Relaxed structures from a DFT study of interstitial B in ZrSiO4 (I41/amd)

They can include metastable forms and reference structures, such as a clean host or a free molecule. Learned potentials proposed many of the starting structures, and made any amorphous part.

A periodic cell (BO64Si16Zr16, charge -1), relaxed in HSE06 with forces of up to 0.29 eV/Å left:
97
Lattice="6.6226 -6.6226 5.988 6.6226 6.6226 5.988 -6.6226 -6.6226 5.988" pbc="T T T"
O 1.308 -2.006 2.749
O -1.318 -2.039 2.754
Si -0.01 -1.553 3.628
Zr 3.3 1.676 3.763
O 3.296 -0.439 4.144
O 3.392 -2.883 4.181
O 0.001 -2.786 4.831
O -0.01 -0.365 4.765
Zr 0 -4.887 5.233
Si 3.33 -1.65 5.228
O -4.537 -4.953 5.626
O 4.544 -4.966 5.633
O -2.109 -4.971 5.676
O 2.113 -4.974 5.675
O 2.11 1.621 5.697
O 4.537 1.628 5.654
O 2.112 -1.636 6.288
O 4.537 -1.634 6.317
O 6.672 -6.485 6.565
Si -3.348 -4.967 6.73
Si 3.351 -4.968 6.732
Zr -0.003 -1.651 6.658
Zr 6.621 -1.682 6.73
Si 3.332 1.631 6.749
Zr 6.623 4.736 6.88
O 6.62 -3.755 7.141
O 0.002 -3.747 7.116
O 6.626 2.698 7.109
O 0.001 -6.156 7.154
O 6.621 0.34 7.193
O -3.425 -6.172 7.825
O 3.427 -6.17 7.832
O -3.334 -3.749 7.804
O 3.33 -3.748 7.801
O 3.336 0.426 7.831
O 3.319 2.854 7.805
B 6.603 -6.493 7.901
Zr -3.322 -8.31 8.23
Zr 3.319 -8.311 8.233
Si -0.001 -4.937 8.217
Zr 3.294 -1.664 8.229
Si 6.622 1.554 8.256
Si 6.61 -4.696 8.451
O -1.217 -8.251 8.639
O 1.214 -8.25 8.639
O -1.23 -1.772 8.552
O 1.224 -1.762 8.556
O 5.399 -1.669 8.687
O 7.843 -1.671 8.684
O -1.222 -4.944 9.288
O 1.218 -4.943 9.289
O 5.404 1.635 9.321
O 7.84 1.637 9.322
O 5.371 -4.586 9.49
O 7.864 -4.609 9.479
Si -0.006 -1.655 9.624
Si -0.002 -8.258 9.714
Zr 3.306 1.662 9.735
Zr 9.94 1.661 9.734
Zr 3.318 -4.945 9.755
Si 6.622 -1.606 9.753
O 3.327 -7.062 10.133
O 3.222 -9.506 10.168
O 3.257 -2.866 10.165
O 9.984 -2.867 10.17
O 3.259 -0.439 10.158
O 9.983 -0.441 10.154
O -0.019 -0.224 10.271
O -0.001 -9.459 10.797
O -0.003 -7.035 10.783
O -0.003 -2.815 10.772
O 6.623 -0.37 10.802
O 6.628 -2.766 10.894
Zr 0.003 -11.599 11.086
Si 3.287 -8.274 11.216
Zr -0.002 -4.972 11.19
Si 3.276 -1.651 11.239
Si 9.971 -1.649 11.24
Zr 6.62 -4.887 11.303
O 2.082 -4.997 11.642
O 4.509 -4.998 11.69
O 2.081 -8.257 12.304
O 4.506 -8.264 12.275
O 2.084 -1.704 12.332
O 11.168 -1.685 12.331
O 4.509 -1.623 12.301
O 8.741 -1.62 12.305
Si 3.285 -4.991 12.739
Zr 6.623 -1.597 12.716
O 6.619 -6.168 13.149
O 6.624 -3.721 13.126
O 3.283 -6.198 13.819
O 3.296 -3.769 13.797
Zr 3.324 -8.288 14.215
Si 6.62 -4.939 14.203
O 5.375 -4.828 15.226
O 7.867 -4.837 15.227

A periodic cell (BO64Si16Zr16, charge -2, net moment 1 μB), relaxed in HSE06 with forces of up to 0.15 eV/Å left:
97
Lattice="6.6226 -6.6226 5.988 6.6226 6.6226 5.988 -6.6226 -6.6226 5.988" pbc="T T T"
O -1.206 -1.666 2.688
O 1.241 -1.661 2.69
Zr 3.504 1.637 3.713
Si 0.017 -1.677 3.757
O 3.327 -2.914 4.192
O 3.331 -0.489 4.164
O 0.019 -2.897 4.824
O 0.001 -0.478 4.839
Si 3.325 -1.686 5.253
Zr 0.032 -4.978 5.361
O -4.506 -5.106 5.631
O 2.148 -5.04 5.676
O 4.56 -5.009 5.69
O -2.095 -4.907 5.716
O 2.123 1.617 5.696
O 4.559 1.744 5.706
O 2.108 -1.661 6.328
O 4.515 -1.724 6.356
Zr 6.624 -1.572 6.717
Si -3.337 -4.961 6.759
Si 3.339 -4.996 6.763
Zr 0.018 -1.734 6.754
Si 3.334 1.651 6.754
Zr 6.635 4.976 6.763
O 0.211 -3.807 7.122
O -0.059 -6.207 7.242
O 6.653 -6.198 7.199
O 6.641 -3.76 7.171
O 6.672 0.471 7.293
O 6.669 2.915 7.295
O -3.681 -3.72 7.722
O -3.248 -6.195 7.825
O 3.31 -6.205 7.845
O 3.346 -3.772 7.825
O 3.379 0.421 7.821
O 3.338 2.853 7.848
Zr -3.279 -8.311 8.242
Zr 3.314 -8.308 8.24
Zr 3.329 -1.678 8.245
Si 6.664 -4.954 8.266
Si -0.137 -4.976 8.377
Si 6.657 1.686 8.356
O -1.206 -8.595 8.549
O 1.243 -8.482 8.558
O -1.534 -4.195 8.723
O 1.239 -1.69 8.689
O -1.189 -1.573 8.653
O 5.421 -1.641 8.676
O 7.87 -1.594 8.695
O 5.423 -4.973 9.32
O 1.212 -4.831 9.347
O 7.872 -5.012 9.352
O 5.421 1.663 9.39
O 7.882 1.66 9.399
Si 0.018 -8.535 9.646
Zr 3.277 -4.977 9.744
Si 0.004 -1.668 9.746
Si 6.644 -1.643 9.744
O -0.845 -5.997 9.809
Zr 3.329 1.635 9.758
Zr 9.974 1.613 9.755
O 3.285 -9.513 10.173
O 3.323 -7.085 10.15
O 3.333 -2.888 10.164
O 9.912 -2.881 10.154
O 3.334 -0.461 10.154
O 9.989 -0.458 10.168
B -0.233 -6.98 10.621
O 0.115 -9.666 10.791
O 6.645 -2.876 10.805
O 0.025 -0.454 10.829
O 6.624 -0.445 10.848
O -0.027 -2.843 10.861
Si 3.305 -8.29 11.24
Zr 6.683 -5.009 11.219
Si 3.317 -1.67 11.232
Si 9.955 -1.675 11.231
Zr 0.031 -11.642 11.267
Zr 0.085 -4.939 11.437
O 2.172 -4.967 11.693
O 4.581 -5 11.667
O 4.525 -8.352 12.314
O 2.088 -8.212 12.298
O 2.109 -1.674 12.319
O 4.531 -1.667 12.295
O 8.738 -1.652 12.295
O 11.159 -1.672 12.327
Zr 6.632 -1.698 12.71
Si 3.388 -5.001 12.757
O 6.659 -6.247 13.141
O 6.667 -3.83 13.105
O 3.351 -6.216 13.827
O 3.331 -3.783 13.827
Zr 3.316 -8.347 14.227
Si 6.657 -5.031 14.207
O 5.441 -5.009 15.291
O 7.882 -5.038 15.267

A periodic cell (BO64Si16Zr16, charge -3), relaxed in HSE06 with forces of up to 0.23 eV/Å left:
97
Lattice="6.6226 -6.6226 5.988 6.6226 6.6226 5.988 -6.6226 -6.6226 5.988" pbc="T T T"
O -1.247 -1.602 2.614
O 1.183 -1.622 2.622
Si -0.038 -1.569 3.689
Zr 3.269 1.672 3.734
O 3.287 -2.849 4.124
O 3.29 -0.431 4.147
O -0.002 -2.78 4.756
O -0.037 -0.375 4.779
Zr -0.014 -4.878 5.023
Si 3.29 -1.642 5.21
O 2.121 -4.993 5.589
O 4.512 -4.934 5.61
O 2.092 1.671 5.638
O 4.52 1.656 5.591
O -4.726 -4.796 5.712
B -2.013 -5.361 5.785
O 2.068 -1.63 6.274
O 4.502 -1.623 6.283
O -1.012 -5.881 6.68
Si 3.3 -4.959 6.699
Zr -0.024 -1.687 6.699
Zr 6.591 -1.631 6.692
Si 3.325 1.69 6.716
Zr 6.571 5.023 6.689
Si -3.519 -4.946 6.776
O 6.631 2.928 7.044
O 6.58 -6.138 7.143
O 0.103 -3.761 7.092
O 6.625 0.465 7.067
O 6.523 -3.688 7.177
O 0.805 -6.488 7.749
O 3.376 2.971 7.672
O 3.409 -6.148 7.792
O 3.273 -3.719 7.752
O 3.339 0.457 7.761
O -3.607 -6.157 7.901
O -3.459 -3.723 7.881
Si -0.013 -5.106 8.07
Si 6.653 1.708 8.095
Zr 3.229 -8.291 8.205
Zr -3.348 -8.232 8.194
Si 6.557 -4.921 8.226
Zr 3.27 -1.614 8.197
O -1.243 -8.195 8.627
O 1.165 -1.652 8.596
O -1.255 -1.644 8.605
O 5.381 -1.569 8.633
O 7.813 -1.638 8.593
O 1.219 -8.642 8.713
O -1.237 -5.026 9.213
O 7.878 1.717 9.156
O 5.443 1.752 9.156
O 5.346 -4.929 9.298
O 7.764 -4.907 9.32
O 1.152 -4.734 9.328
Si -0.006 -8.295 9.687
Zr 3.232 -4.943 9.684
Si -0.039 -1.624 9.679
Si 6.615 -1.631 9.693
Zr 9.932 1.673 9.689
Zr 3.497 1.616 9.941
O 3.135 -0.515 10.035
O 3.355 -9.458 10.104
O 3.223 -7.036 10.128
O 3.313 -2.882 10.133
O 9.925 -2.842 10.142
O 9.907 -0.425 10.097
O 0.058 -7.054 10.733
O 6.579 -2.843 10.747
O 6.739 -0.408 10.736
O -0.156 -9.458 10.816
O -0.086 -2.812 10.769
O -0.036 -0.405 10.751
Zr -0.016 -4.926 11.084
Zr -0.045 -11.549 11.155
Si 3.289 -8.271 11.185
Zr 6.585 -4.895 11.223
Si 3.27 -1.643 11.187
Si 9.907 -1.621 11.202
O 4.491 -4.969 11.615
O 2.064 -4.942 11.626
O 11.137 -1.568 12.246
O 2.069 -8.299 12.261
O 4.495 -8.249 12.278
O 2.049 -1.64 12.261
O 4.474 -1.642 12.272
O 8.699 -1.65 12.271
Si 3.286 -4.944 12.689
Zr 6.6 -1.421 12.736
O 6.618 -6.166 13.122
O 6.574 -3.72 13.084
O 3.286 -6.167 13.756
O 3.298 -3.718 13.754
Zr 3.274 -8.275 14.188
Si 6.635 -4.922 14.181
O 5.368 -4.932 15.225
O 7.8 -4.942 15.298

A periodic cell (BO64Si16Zr16, charge +3), relaxed in DD-RSH-CAM:
97
Lattice="6.6226 -6.6226 5.988 6.6226 6.6226 5.988 -6.6226 -6.6226 5.988" pbc="T T T"
B 1.475 0.179 2.244
O -1.112 -1.648 2.607
O 1.311 -1.175 2.768
Si -0.021 -1.568 3.777
Zr 3.425 1.716 3.856
O 3.32 -2.85 4.146
O 3.416 -0.418 4.136
O 0.093 -2.829 4.755
O -0.089 -0.396 4.864
Zr 0.006 -4.974 5.238
Si 3.336 -1.624 5.228
O -4.572 -4.879 5.611
O 2.106 1.661 5.639
O -2.14 -5.062 5.72
O 2.123 -4.976 5.651
O 4.563 -5.018 5.698
O 4.533 1.697 5.688
O 2.111 -1.609 6.288
O 4.533 -1.65 6.315
Zr 6.561 4.852 6.619
Si 3.321 -4.974 6.742
Si -3.401 -4.948 6.698
Zr 0.012 -1.659 6.747
Zr 6.618 -1.615 6.738
Si 3.296 1.665 6.751
O 0.017 -6.175 7.143
O -0.006 -3.762 7.126
O 6.577 -3.758 7.126
O 6.609 0.462 7.155
O 6.666 2.875 7.185
O 6.934 -6.221 7.323
O -3.794 -6.279 7.707
O 3.333 -6.175 7.829
O 3.308 -3.76 7.809
O 3.307 0.456 7.822
O 3.305 2.873 7.817
O -3.32 -3.856 7.868
Zr -3.159 -8.432 8.231
Si 0.005 -4.964 8.21
Si 6.523 -4.868 8.232
Zr 3.313 -1.659 8.231
Zr 3.317 -8.279 8.252
Si 6.618 1.649 8.253
O -1.166 -8.255 8.632
O 1.237 -8.265 8.646
O -1.219 -1.651 8.646
O 1.198 -1.653 8.641
O 7.829 -1.679 8.634
O 5.414 -1.654 8.654
O 7.876 -5.28 9.14
O -1.221 -5.012 9.278
O 1.193 -4.955 9.308
O 5.412 -4.923 9.337
O 7.83 1.638 9.32
O 5.416 1.661 9.337
Si 0.04 -8.253 9.723
Zr 3.27 -4.964 9.725
Si 6.628 -1.666 9.721
Si -0.011 -1.642 9.712
Zr 3.313 1.643 9.716
Zr 9.91 1.612 9.754
O 3.356 -9.494 10.138
O 3.305 -2.879 10.149
O 9.927 -0.453 10.141
O 3.342 -7.078 10.154
O 9.927 -2.863 10.163
O 3.263 -0.457 10.175
O -0.004 -9.467 10.783
O 0.019 -7.054 10.803
O -0.043 -2.879 10.776
O 6.672 -2.909 10.765
O -0.007 -0.452 10.825
O 6.63 -0.469 10.813
Zr -0.01 -11.523 11.117
Si 3.326 -8.295 11.226
Zr 0.027 -4.996 11.226
Si 3.278 -1.681 11.236
Si 9.921 -1.643 11.226
Zr 6.554 -4.959 11.335
O 2.086 -4.987 11.648
O 4.498 -4.965 11.669
O 2.11 -8.31 12.297
O 4.526 -8.324 12.314
O 2.072 -1.761 12.327
O 4.504 -1.665 12.317
O 8.731 -1.65 12.31
O 11.14 -1.649 12.289
Si 3.285 -5.009 12.729
Zr 6.665 -1.633 12.697
O 6.594 -3.744 13.142
O 6.602 -6.16 13.159
O 3.296 -6.205 13.805
O 3.287 -3.803 13.819
Zr 3.31 -8.286 14.199
Si 6.604 -4.949 14.22
O 5.398 -4.939 15.297
O 7.814 -4.947 15.28

A periodic cell (BO64Si16Zr16, charge +2, net moment 1 μB), relaxed in DD-RSH-CAM:
97
Lattice="6.6226 -6.6226 5.988 6.6226 6.6226 5.988 -6.6226 -6.6226 5.988" pbc="T T T"
B 1.443 0.211 2.243
O -1.127 -1.655 2.609
O 1.26 -1.129 2.764
Si -0.033 -1.56 3.777
Zr 3.423 1.701 3.855
O 3.334 -2.872 4.21
O 3.396 -0.394 4.183
O 0.094 -2.824 4.752
O -0.105 -0.394 4.871
Zr 0.015 -4.984 5.238
Si 3.338 -1.628 5.241
O -4.574 -4.863 5.604
O 2.108 1.666 5.641
O -2.145 -5.063 5.724
O 2.12 -4.983 5.652
O 4.573 -5.024 5.71
O 4.538 1.704 5.689
O 2.111 -1.607 6.307
O 4.536 -1.635 6.332
Zr 6.576 4.854 6.621
Si 3.319 -4.974 6.737
Si -3.409 -4.936 6.699
Zr 0.014 -1.661 6.749
Zr 6.621 -1.611 6.737
Si 3.3 1.666 6.749
O 0.019 -6.175 7.145
O -0.009 -3.764 7.129
O 6.57 -3.734 7.133
O 6.611 0.466 7.155
O 6.665 2.876 7.182
O 6.903 -6.187 7.311
O -3.84 -6.229 7.71
O 3.331 -6.173 7.829
O 3.305 -3.759 7.801
O 3.31 0.459 7.818
O 3.312 2.872 7.815
O -3.313 -3.842 7.866
Zr -3.212 -8.379 8.232
Zr 3.318 -8.279 8.241
Si 0 -4.967 8.211
Si 6.499 -4.844 8.232
Zr 3.314 -1.659 8.231
Si 6.622 1.654 8.252
O -1.095 -8.317 8.623
O -1.218 -1.658 8.648
O 1.196 -1.656 8.645
O 7.827 -1.676 8.634
O 1.285 -8.267 8.672
O 5.413 -1.65 8.662
O 7.841 -5.249 9.153
O -1.222 -5.01 9.282
O 1.188 -4.956 9.308
O 5.388 -4.915 9.331
O 7.829 1.635 9.319
O 5.419 1.663 9.335
Si 0.063 -8.27 9.722
Zr 3.265 -4.967 9.727
Si 6.629 -1.665 9.726
Si -0.011 -1.646 9.715
Zr 3.315 1.641 9.715
Zr 9.918 1.652 9.725
O 3.369 -9.502 10.141
O 3.29 -2.882 10.131
O 9.927 -0.447 10.141
O 3.351 -7.083 10.157
O 9.923 -2.865 10.169
O 3.261 -0.457 10.156
O 0.023 -9.471 10.804
O 0.029 -7.061 10.805
O -0.049 -2.885 10.774
O 6.678 -2.919 10.753
O -0.012 -0.453 10.822
O 6.637 -0.466 10.811
Zr -0.012 -11.522 11.122
Si 3.333 -8.301 11.226
Zr 0.033 -5.001 11.225
Si 3.283 -1.683 11.221
Si 9.913 -1.635 11.226
Zr 6.554 -4.956 11.329
O 2.093 -4.998 11.646
O 4.503 -4.991 11.648
O 2.115 -8.319 12.294
O 4.534 -8.337 12.311
O 2.05 -1.742 12.28
O 4.527 -1.68 12.252
O 8.724 -1.649 12.311
O 11.142 -1.645 12.283
Si 3.302 -5.032 12.729
Zr 6.625 -1.641 12.726
O 6.613 -3.764 13.132
O 6.603 -6.17 13.162
O 3.299 -6.254 13.78
O 3.347 -3.874 13.828
Zr 3.31 -8.287 14.21
Si 6.611 -4.957 14.22
O 5.418 -4.958 15.307
O 7.824 -4.949 15.277

A periodic cell (BO64Si16Zr16, charge +1), relaxed in DD-RSH-CAM with forces of up to 0.14 eV/Å left:
97
Lattice="6.6226 -6.6226 5.988 6.6226 6.6226 5.988 -6.6226 -6.6226 5.988" pbc="T T T"
O 0.473 0.097 0.715
B 1.175 0.201 1.914
O -1.188 -1.608 2.6
O 1.204 -1.185 2.606
Si -0.036 -1.499 3.708
Zr 3.325 1.748 3.888
O 3.28 -2.824 4.13
O 3.352 -0.404 4.124
O 0.083 -2.763 4.712
O -0.024 -0.342 4.822
Zr 0.02 -4.929 5.232
Si 3.327 -1.609 5.215
O -4.519 -4.798 5.572
O -2.128 -5.038 5.731
O 4.556 -5 5.672
O 2.132 -4.948 5.657
O 4.56 1.679 5.69
O 2.152 1.621 5.769
O 4.533 -1.658 6.296
O 2.123 -1.596 6.289
Zr 6.537 4.802 6.493
Si 3.342 -4.961 6.739
Si -3.402 -4.922 6.713
Zr 0.013 -1.63 6.674
Zr 6.617 -1.716 6.758
Si 3.372 1.649 6.8
O 0.024 -6.16 7.144
O 0.008 -3.754 7.103
O 6.671 -3.865 7.188
O 6.633 0.408 7.17
O 6.663 2.823 7.154
O -3.881 -6.2 7.703
O 3.344 -6.163 7.822
O 3.342 -3.75 7.806
O 3.359 2.872 7.847
O -3.313 -3.802 7.854
O 3.392 0.444 7.868
Zr -3.253 -8.359 8.213
Zr 3.314 -8.266 8.243
Si 0.001 -4.948 8.214
Zr 3.312 -1.659 8.227
Si 6.638 1.623 8.241
Si 6.86 -4.809 8.504
O -1.233 -1.746 8.527
O 1.203 -1.712 8.586
O -1.207 -8.27 8.663
O 1.212 -8.287 8.666
O 5.415 -1.651 8.654
O 7.821 -1.683 8.687
O -1.237 -5.018 9.26
O 1.209 -4.962 9.295
O 5.439 1.673 9.337
O 7.851 1.663 9.309
O 5.497 -4.888 9.389
Si -0.043 -1.732 9.601
Si 0.01 -8.312 9.743
Zr 3.364 -4.953 9.718
O 7.9 -4.388 9.673
Zr 9.943 1.646 9.746
Zr 3.327 1.659 9.744
Si 6.602 -1.611 9.756
O 3.342 -9.467 10.129
O 3.31 -7.056 10.146
O 3.362 -2.867 10.131
O 9.91 -0.425 10.131
O 10.02 -2.82 10.171
O 3.248 -0.457 10.186
O -0.153 -0.517 10.612
O -0.05 -2.946 10.691
O -0.01 -9.517 10.82
O 0.013 -7.104 10.816
O 6.637 -0.369 10.792
O 6.486 -2.739 10.918
Zr 0.018 -11.649 11.182
Si 3.305 -8.271 11.214
Zr 0.039 -5.051 11.2
Si 3.296 -1.687 11.234
Si 9.906 -1.61 11.222
Zr 6.623 -4.861 11.341
O 2.104 -4.983 11.637
O 4.511 -4.939 11.669
O 2.104 -8.301 12.308
O 4.522 -8.279 12.263
O 2.103 -1.886 12.293
O 8.705 -1.637 12.297
O 11.106 -1.631 12.292
O 4.484 -1.57 12.351
Si 3.299 -4.982 12.724
Zr 6.626 -1.6 12.737
O 6.606 -6.169 13.167
O 6.623 -3.735 13.19
O 3.305 -6.188 13.795
O 3.307 -3.78 13.82
Zr 3.304 -8.28 14.195
Si 6.619 -4.969 14.239
O 7.836 -4.992 15.293
O 5.404 -4.941 15.297

A periodic cell (BO64Si16Zr16, net moment 1 μB), relaxed in DD-RSH-CAM with forces of up to 0.14 eV/Å left:
97
Lattice="6.6226 -6.6226 5.988 6.6226 6.6226 5.988 -6.6226 -6.6226 5.988" pbc="T T T"
O 0.427 0.127 0.707
B 1.13 0.237 1.909
O -1.215 -1.624 2.616
O 1.143 -1.132 2.596
Si -0.052 -1.491 3.708
Zr 3.322 1.736 3.885
O 3.299 -2.845 4.193
O 3.34 -0.381 4.177
O 0.089 -2.76 4.71
O -0.037 -0.337 4.828
Zr 0.029 -4.942 5.23
Si 3.332 -1.614 5.231
O -4.527 -4.786 5.562
O -2.138 -5.047 5.735
O 2.126 -4.957 5.662
O 4.559 -5 5.673
O 4.566 1.685 5.694
O 2.151 1.629 5.775
O 2.124 -1.593 6.308
O 4.539 -1.645 6.315
Zr 6.561 4.816 6.494
Si 3.342 -4.962 6.733
Si -3.419 -4.915 6.712
Zr 0.014 -1.634 6.671
Zr 6.622 -1.712 6.76
Si 3.376 1.651 6.799
O 0.025 -6.163 7.145
O 0.003 -3.761 7.103
O 6.663 -3.836 7.196
O 6.634 0.413 7.174
O 6.658 2.83 7.152
O -3.954 -6.145 7.713
O 3.349 -6.16 7.823
O -3.298 -3.791 7.848
O 3.338 -3.75 7.798
O 3.363 2.872 7.846
O 3.396 0.446 7.862
Zr -3.296 -8.302 8.221
Zr 3.314 -8.264 8.235
Si -0.002 -4.956 8.214
Zr 3.318 -1.663 8.229
Si 6.641 1.632 8.24
Si 6.839 -4.783 8.508
O -1.229 -1.757 8.525
O 1.202 -1.726 8.585
O -1.138 -8.326 8.657
O 1.257 -8.29 8.686
O 7.822 -1.683 8.691
O 5.417 -1.649 8.663
O -1.234 -5.018 9.266
O 1.206 -4.964 9.293
O 5.441 1.679 9.336
O 7.851 1.663 9.306
O 5.482 -4.865 9.394
Si -0.042 -1.744 9.6
Si 0.036 -8.326 9.744
Zr 3.362 -4.954 9.72
O 7.901 -4.389 9.67
Zr 3.33 1.657 9.744
Zr 9.947 1.685 9.719
Si 6.604 -1.611 9.763
O 3.348 -9.476 10.134
O 3.353 -2.872 10.114
O 9.914 -0.418 10.13
O 3.314 -7.059 10.15
O 10.015 -2.82 10.175
O 3.245 -0.46 10.162
O -0.145 -0.524 10.602
O -0.06 -2.954 10.692
O 0.015 -9.52 10.837
O 0.024 -7.109 10.819
O 6.64 -0.364 10.786
O 6.501 -2.741 10.92
Zr 0.011 -11.648 11.182
Si 3.312 -8.277 11.213
Zr 0.047 -5.057 11.206
Si 3.295 -1.69 11.22
Si 9.903 -1.603 11.221
Zr 6.621 -4.858 11.336
O 2.111 -4.989 11.636
O 4.517 -4.969 11.653
O 2.066 -1.869 12.232
O 2.11 -8.309 12.307
O 4.532 -8.291 12.257
O 4.496 -1.58 12.294
O 8.703 -1.632 12.298
O 11.113 -1.629 12.285
Si 3.315 -5.002 12.725
Zr 6.586 -1.61 12.759
O 6.61 -6.179 13.171
O 6.64 -3.752 13.182
O 3.307 -6.232 13.772
O 3.368 -3.842 13.827
Zr 3.306 -8.28 14.205
Si 6.627 -4.976 14.239
O 5.423 -4.96 15.307
O 7.847 -4.995 15.285

A periodic cell (BO64Si16Zr16, charge -2, net moment 1 μB), relaxed in DD-RSH-CAM with forces of up to 0.23 eV/Å left:
97
Lattice="6.6226 -6.6226 5.988 6.6226 6.6226 5.988 -6.6226 -6.6226 5.988" pbc="T T T"
O -1.196 -1.664 2.69
O 1.233 -1.662 2.692
Zr 3.508 1.641 3.713
Si 0.018 -1.675 3.758
O 3.333 -2.906 4.192
O 3.343 -0.496 4.162
O 0.015 -2.886 4.826
O 0.005 -0.481 4.837
Si 3.326 -1.686 5.252
Zr 0.03 -4.976 5.367
O -4.505 -5.088 5.631
O 2.151 -5.031 5.682
O 4.549 -5.01 5.69
O -2.108 -4.921 5.711
O 2.123 1.62 5.703
O 4.551 1.734 5.711
O 2.113 -1.665 6.324
O 4.503 -1.717 6.359
Zr 6.617 -1.568 6.72
Si -3.341 -4.96 6.754
Si 3.338 -4.995 6.764
Zr 0.019 -1.734 6.756
Si 3.33 1.65 6.755
Zr 6.634 4.978 6.761
O 0.189 -3.814 7.121
O -0.054 -6.201 7.247
O 6.651 -6.194 7.202
O 6.638 -3.772 7.166
O 6.672 0.48 7.306
O 6.665 2.911 7.302
O -3.644 -3.72 7.719
O -3.258 -6.183 7.823
O 3.31 -6.198 7.842
O 3.348 -3.778 7.824
O 3.371 0.429 7.822
O 3.339 2.846 7.847
Zr -3.279 -8.31 8.242
Zr 3.317 -8.309 8.233
Zr 3.327 -1.677 8.242
Si 6.658 -4.954 8.264
Si -0.128 -4.981 8.38
Si 6.654 1.69 8.362
O -1.195 -8.587 8.544
O 1.237 -8.504 8.55
O -1.519 -4.227 8.742
O 1.233 -1.69 8.687
O -1.183 -1.596 8.654
O 5.427 -1.636 8.678
O 7.863 -1.599 8.697
O 5.427 -4.975 9.32
O 7.857 -5.002 9.348
O 1.216 -4.822 9.336
O 5.426 1.668 9.395
O 7.873 1.667 9.403
Si 0.023 -8.548 9.637
Zr 3.276 -4.972 9.74
Si 0.007 -1.671 9.744
Si 6.643 -1.641 9.743
O -0.812 -6.002 9.834
Zr 3.324 1.635 9.753
Zr 9.972 1.616 9.758
O 3.288 -9.503 10.173
O 3.312 -7.091 10.15
O 3.33 -2.876 10.163
O 9.927 -2.87 10.152
O 3.328 -0.467 10.157
O 9.985 -0.459 10.169
B -0.201 -6.991 10.616
O 0.097 -9.677 10.774
O 6.64 -2.862 10.807
O 0.022 -0.46 10.821
O 6.627 -0.454 10.849
O -0.013 -2.835 10.863
Si 3.302 -8.288 11.239
Zr 6.686 -5.006 11.217
Si 3.316 -1.668 11.233
Si 9.958 -1.673 11.228
Zr 0.024 -11.647 11.264
Zr 0.089 -4.945 11.45
O 2.182 -4.956 11.695
O 4.573 -5 11.666
O 4.517 -8.335 12.311
O 2.094 -8.225 12.3
O 2.117 -1.67 12.32
O 4.523 -1.666 12.293
O 8.749 -1.656 12.289
O 11.154 -1.669 12.324
Zr 6.635 -1.706 12.706
Si 3.389 -4.993 12.757
O 6.654 -6.247 13.143
O 6.657 -3.843 13.106
O 3.345 -6.203 13.824
O 3.336 -3.784 13.827
Zr 3.315 -8.342 14.23
Si 6.654 -5.036 14.206
O 5.443 -5.017 15.284
O 7.873 -5.038 15.264

A periodic cell (BO64Si16Zr16, charge -3), relaxed in DD-RSH-CAM with forces of up to 0.26 eV/Å left:
97
Lattice="6.6226 -6.6226 5.988 6.6226 6.6226 5.988 -6.6226 -6.6226 5.988" pbc="T T T"
O -1.235 -1.608 2.616
O 1.182 -1.618 2.622
Si -0.031 -1.568 3.688
Zr 3.263 1.673 3.743
O 3.289 -2.843 4.123
O 3.291 -0.439 4.149
O 0.007 -2.773 4.753
O -0.037 -0.383 4.777
Zr -0.01 -4.875 5.013
Si 3.292 -1.643 5.209
O 2.131 -4.981 5.588
O 4.508 -4.936 5.617
O 2.099 1.667 5.632
O 4.511 1.659 5.588
O -4.729 -4.822 5.723
B -2.015 -5.341 5.798
O 2.079 -1.634 6.273
O 4.497 -1.631 6.278
O -1.012 -5.855 6.667
Si 3.3 -4.955 6.701
Zr -0.016 -1.686 6.7
Zr 6.59 -1.635 6.696
Si 3.322 1.689 6.711
Zr 6.571 5.02 6.688
Si -3.535 -4.944 6.788
O 6.631 2.919 7.045
O 6.572 -6.137 7.148
O 0.113 -3.761 7.102
O 6.625 0.47 7.065
O 6.529 -3.698 7.179
O 0.785 -6.471 7.74
O 3.339 0.46 7.747
O 3.367 2.971 7.654
O 3.388 -6.14 7.791
O 3.275 -3.725 7.753
O -3.597 -6.149 7.906
O -3.479 -3.73 7.888
Si -0.015 -5.097 8.073
Si 6.654 1.705 8.092
Zr 3.234 -8.299 8.202
Zr -3.347 -8.237 8.197
Si 6.553 -4.924 8.225
Zr 3.272 -1.609 8.196
O -1.229 -8.203 8.629
O -1.247 -1.648 8.606
O 1.161 -1.643 8.599
O 5.39 -1.579 8.629
O 7.809 -1.634 8.594
O 1.22 -8.608 8.717
O -1.23 -5.021 9.209
O 5.451 1.747 9.153
O 7.871 1.713 9.152
O 5.349 -4.931 9.295
O 7.753 -4.916 9.318
O 1.147 -4.751 9.333
Si -0.004 -8.298 9.693
Zr 3.234 -4.944 9.683
Si -0.039 -1.627 9.678
Si 6.615 -1.634 9.69
Zr 9.929 1.674 9.689
O 3.163 -0.528 10.038
Zr 3.507 1.614 9.954
O 3.349 -9.447 10.105
O 3.24 -7.041 10.134
O 3.306 -2.881 10.137
O 9.921 -2.832 10.143
O 9.91 -0.429 10.097
O 0.045 -7.065 10.737
O 6.582 -2.842 10.737
O 6.725 -0.415 10.73
O -0.138 -9.458 10.817
O -0.075 -2.809 10.765
O -0.042 -0.417 10.751
Zr -0.05 -11.555 11.15
Zr -0.017 -4.927 11.083
Si 3.293 -8.267 11.188
Zr 6.584 -4.892 11.225
Si 3.271 -1.649 11.189
Si 9.908 -1.618 11.201
O 4.486 -4.963 11.618
O 2.072 -4.945 11.625
O 11.134 -1.571 12.241
O 2.079 -8.294 12.261
O 4.492 -8.257 12.279
O 2.056 -1.634 12.259
O 4.466 -1.633 12.275
O 8.709 -1.631 12.27
Si 3.286 -4.944 12.688
Zr 6.606 -1.406 12.736
O 6.608 -6.164 13.121
O 6.577 -3.734 13.085
O 3.286 -6.159 13.754
O 3.294 -3.726 13.751
Zr 3.274 -8.271 14.192
Si 6.623 -4.928 14.178
O 5.361 -4.935 15.219
O 7.769 -4.947 15.302
